DFT results

chalcopyrite-type ZnGeP₂, temperature: 300, bands: hse06, carriers: holes, doping: 19 / r2SCAN's bands fitted to HSE06's (with spin-orbit coupling) / band gap of the bands used, in HSE06 with spin-orbit coupling 1.92 eV
double perovskite Ba2MnWO6 (Fm-3m) / r2SCAN+U with independent particles and r2SCAN+U's gap, at 589 nm / birefringence at 589 nm, if that lies below the direct gap 0.001 / refractive index at 589 nm, if that lies below the direct gap 2.32
1T-SiTe2 (P-3m1), (10-11) surface / r2SCAN+rVV10 / surface energy 0.24 J/m2
C1 Nb3 (#20), spin-paired calculation / r²SCAN / volume 15.4 Å³/atom
Sc2CuAl3 (R-3m) / phonons alone in r2SCAN, at 300 K / mean free path of electrons at 300 K in r2SCAN 7.4 nm
CdIn2GeN4 (Pmn21) / BSE on r2SCAN / linear dichroism of the N K edge 0.94 Mb / depth of the N K edge's first peak under the conduction band by the Bethe-Salpeter equation -3.5 eV
Cd1 Hg3 Te4 (#215) / Boltzmann equation in r2SCAN+rVV10 / share of the lattice thermal conductivity that is tunnelling between modes at 300 K by the Boltzmann equation in r2SCAN 14.77 % / mean width of the phonons, as a share of their frequency, at 300 K by the Boltzmann equation in r2SCAN 6.41 %
Ru1 Si2 (#64) / GGA-PBEsol / density 6.30 g/cm³ / energy above competing phases -32 meV/atom
B1 Na3 P2 (#14), (100) surface plane / r²SCAN (remark: perhaps lowered by a distortion) / surface energy 0.40 J/m2
ludwigite-type Cu₂GaO₂(BO₃) / r2SCAN+U / volume 9.6 Å³/atom
Nb1 Ni2 Sn2 Y1 (#160) / strained cells' stresses (r2SCAN) / longitudinal modulus, as AMSET was given it 206 GPa
Al1 Te2 Tl1 (#140) / r2SCAN+rVV10 / lowest optical vibration at Γ 23 cm⁻¹ / highest vibration at Γ, with the longitudinal shift 342 cm⁻¹ / largest principal static permittivity 40.5
C1 P2 Sc6 (#14), (100) surface plane / r²SCAN / work function 2.82 eV
K1 O3 Pd1 Tb1 (#12) / HSE (remark: 4f levels left out) / calculated band gap 2.43 eV
α-Zn₃V₂O₈ / r2SCANh / calculated least direct gap 4.12 eV / density 4.94 g/cm³ / energy above competing phases 1 meV/atom [lab value: band gap = 2.96 eV (powder, UV-vis absorption edge with integrating sphere), density = 5000 kg/m³]
Mo3 Si3 W2 (#72), (301) surface plane / r²SCAN / surface energy 2.68 J/m2
Cu1 Ga1 Te4 Zn2 (#121) / r2SCAN+rVV10 / hydrostatic piezoelectric coefficient 0.0 pC/N / largest piezoelectric shear coefficient 1.9 pC/N / largest coupling of a shear thickness vibration 0.1 %
B6 Hf3 Nb2 (#65) / anisotropic Eliashberg theory in r2SCAN / superconducting temperature by anisotropic Eliashberg theory in r2SCAN 0.0 K
Cs1 Lu1 Te3 Zn1 (#63) / HSE / calculated least direct gap 2.11 eV
S6 Ti1 Zr1 (#6) / r2SCAN+rVV10 / electrons' distance to the next band at their edge 0.64 eV / holes' least distance to the next band, among the states near their edge 0.05 eV / hole mass in the lightest direction 0.43 mₑ / hole mass in the heaviest direction 24.24 mₑ / distance from the holes' edge to the other spin's 0.00 eV / holes' distance to the next band at their edge 0.17 eV
Hf2 S1 (#58) / r²SCAN / shear modulus 79 GPa / Young's modulus 201 GPa
Hf2NbC3 (P-3m1) / the Boltzmann equation for a metal (r2SCAN, scaled by Ziman's formula, with PBEsol's spin-orbit correction) / phonon-limited resistivity at 77 K by Ziman's formula 2.83 μΩ cm
Al1 Cu1 Zr4 (#187) / r²SCAN / width of the hyperbolic range of photon energy 0.00 eV / chroma C* 2 / lightness L* 78 / redness a* 0.00 / yellowness b* 2 / least plasma energy over polarisations 2.18 eV
O1 Sb3 Se3 (#176) / r2SCAN+rVV10 / volume 26.1 Å³/atom